With DFT (PBE), we obtain for ordered CoGe0.25Si0.75 (R3) (+0.75% biaxial strain in the (0001) plane) a cell volume per atom of 11.4 Å^3/atom.

With DFT (PBE), we obtain for LaVTaO6 (P312) a heat of formation of -2.93 eV per atom.

With DFT (PBEsol), we obtain for a 2D sheet of BiSbSeTe2 (+2% biaxial strain in its plane) (remark: doubtful) a conduction band minimum below the vacuum level of 4.77 eV.

Calculations on YFe2B2 (I4/mmm) with MACE-MPA-0 (machine-learned potential) yield a cell volume per atom of 12.4 Å^3/atom.

With MACE-MPA-0 (machine-learned potential), we obtain for Hf4WC5 (R-3m) (remark: without LO-TO splitting) a highest Γ-point phonon frequency of 685 cm⁻¹.

With DFT (PBEsol), we obtain for GeS (R3m) (+2% uniaxial strain along [0001]) a cell volume per atom of 19.6 Å^3/atom. In experiments on unstrained GeS (Pnma), the volume is 20.48 Å³/atom (diffraction).

With rSCAN, we obtain for a 2D sheet of PbSe (remark: doubtful) an ionisation energy of 4.91 eV.

Calculations on LaNbO4 (P-4m2) with DFT (PBE) yield a heat of formation of -2.83 eV per atom.